Simulation summary

Task: estimate the DFT (PBE) result for SmCo₄Sb₆ (space group I4̄2m).
Answer: V/N 20.4 Å3/atom

Measurements on unstrained Ni0.5Pt0.5 (alloy, Fm-3m) find a saturation moment per atom of 0.22 μB (average moment per atom).
Q: What does DFT (PBEsol) give for NiPt (space group P6̄m2) (on the lattice of NiAg)?
A: The net magnetization is 0.49 μB/atom.